First-principles data

As measured, unstrained CTa2 (P-3m1) has a volume of 13.77 Å³/atom (293 K, diffraction). Calculations on alpha-CTa2 (No. 164) ((0001) biaxial strain, ε = -2.4%) with GGA-PBEsol yield a volume of 13.2 Å3/atom.